HSE03 predicts that Zn₃CdO₂S₂ (C2) has a theoretical E_gap of 1.9 eV. HSE gives KIn3Br4 (Cmmm) a theoretical E_gap of 2.0 eV. r²SCAN gives half-Heusler TaRhSn (under biaxial strain of +1.5% in the (001) plane) a ΔE vs. the undeformed cell of 7.160 meV atom⁻¹ and a half-trace of the in-plane stress tensor (compression negative) of 3.957 GPa. LDA+SOC predicts that KAgGeCl₆ (F4̄3m) has an electron effective mass m* of 0.48 mₑ. r²SCAN+D3(BJ)-ATM predicts that Sr₄Au₂AsP (P2/m) (remark: doubtful) has a mh* (harmonic average over directions) of 0.729 mₑ. ωB97X gives YZrTaO₆ (P4₂nm) a theoretical E_gap of 10.2 eV. WC gives W₂NiAl₃ (R3̄m) a theoretical E_gap of 0.0 eV. SevenNet-0 (machine-learned potential) gives TaNiSi (C2/m) (remark: without LO-TO splitting) an ω_max(Γ) of 425 cm^-1. GGA-PBEsol gives Pb4SnSe2Te3 (R3m) (-4.5% biaxial strain in the (0001) plane, other dimensions held) a lowest optical phonon frequency at Γ (imaginary shown as negative) of 39.55 cm^-1. GGA-PBEsol gives Cd₄HgSSe₄ (R3m) a ΔEf of -0.5 eV atom⁻¹. GGA-PBEsol predicts that ScSnIO₆ (P312) (under biaxial strain of +2.4% in the (0001) plane) has a cell volume per atom of 14 A^3/atom. mBEEF gives YAlSe₃ (P3m1) (remark: doubtful: it includes the strain energy of another functional's geometry) a ΔEf of -1.5 eV atom⁻¹. GGA-PBEsol gives Na2ThBr2I4 (C2/m) (remark: without LO-TO splitting) an ω_max(Γ) of 183 cm^-1. GGA-PBEsol predicts that BaPtCd₃ (I4mm) has a ΔEf of -0.4 eV atom⁻¹. vdW-DF gives VRh (Cmmm) (under biaxial strain of +4.5% in the (100) plane) a cell volume per atom of 15 A^3/atom. In experiments on unstrained VRh (P4/mmm), the volume is 13.58 Å³/atom (diffraction). M06-SX predicts that WHfSe₃Te (P3m1) (cell parameters taken from WTiSe₃Te) has a theoretical E_gap of 0.0 eV. PBEsol+U gives Ba₃GeS₄O (R3m) a cell volume per atom of 28 A^3/atom. GGA-PBEsol gives CaMg₂Sb₂ (P3̄m1) (under biaxial strain of +2% in the (0001) plane) a lattice parameter along the a axis of 4.736 Å, a unit-cell edge length c of 7.364 Å, a volumetric mass density of 3.857 g/cm3, a ⟨dNN⟩ of 2.958 Å, a minimum first-shell distance around Ca of 3.259 Å and a maximum distance from Ca to its first-shell neighbors of 3.259 Å. Measurements on unstrained CaMg2Sb2 (Al2CaSi2 type, P-3m1) find a density of 3.95 g/cm³ (direct density measurement). Measurements on unstrained CaMg2Sb2 (P-3m1) find a = 4.649, c = 7.561 Å (polycrystal, powder X-ray diffraction). SCAN+rVV10 predicts that BaCdB₂O₅ (C2) has a theoretical E_gap of 3.3 eV. MACE-MPA-0 (machine-learned potential) gives Hf₂SbS (R3m) a ΔEf of -0.9 eV atom⁻¹. SOGGA predicts that KNaZn2Sb2 (P-3m1) has a bulk modulus B of 28 GPa. r²SCAN-L predicts that Cu₂Ga₃ (P3̄m1) has a cell volume per atom of 15 A^3/atom. PET-OMAD-S (machine-learned potential) predicts that MgHgS2 (P-4m2) has a GH of 16.14 GPa, a Young's modulus (Voigt–Reuss–Hill average) of 44.26 GPa, an elastic stiffness c11 of 86.38 GPa, an elastic stiffness c12 of 38.25 GPa, an elastic stiffness c13 of 50.95 GPa and an elastic stiffness c33 of 63.46 GPa. PET-OMAD-S (machine-learned potential) predicts that TiMo₂SiC₂ (P6₃/mmc) has an elastic stiffness c44 of 179.3 GPa, a VRH Poisson's ratio of 0.274, an isotropic aggregate VP of 7.566 km/s, a polycrystalline shear wave velocity of 4.221 km/s and a θD from the mean sound velocity of 619.9 K. WC gives Ga₂Se₂Te (Immm) (remark: doubtful) a DOS within ~0.2 eV of EF of 0.430 states/eV per atom. r²SCAN+D3(BJ) gives Sr₂Ru₄Si₂AsP (Amm2) a cell volume per atom of 18 A^3/atom. r²SCAN gives Ba₂Ga₂O₅ (Imma) an electron effective mass m* of 0.24 mₑ. PET-OMat-S (machine-learned potential) gives Ca₂RuNiGe₂ (P4̄m2) a cell volume per atom of 20 A^3/atom. HSE12 predicts that MgGaAlSeS₂Te (P1) has a theoretical smallest valence-to-conduction band gap at the same k-point of 3.337 eV. HSE12 gives KVCl6 (F-43m) a theoretical smallest valence-to-conduction band gap at the same k-point of 2.392 eV. SOGGA gives CaZn₂AlGa (F222) a cell volume per atom of 18 A^3/atom. r²SCAN predicts that Sc3GaO (Pm-3m) has a lowest optical phonon frequency at Γ (imaginary shown as negative) of 146.8 cm^-1.